ordered LiGaSe1.5Te0.5 in C2 was studied in PET-MAD-S 1.6+D3(BJ) (machine-learned potential), where its V/N equals 24.3 Å3/atom.

Within optB88-vdW, CuZrSe2 in P-3m1 is found to have a V/N of 19.5 Å3/atom.

2H-WTe2 was studied in r²SCAN+rVV10, where its V/N equals 25.8 Å3/atom.

Experiment gives unstrained Hg1 K2 Se4 Sn1 (I-42m) a volume of 28.27 Å³/atom (diffraction). Within PET-MAD-S 1.6 (machine-learned potential), Hg1 K2 Se4 Sn1 in I-42m (+3% biaxial strain in the (001) plane) is found to have a V/N of 30.6 Å3/atom.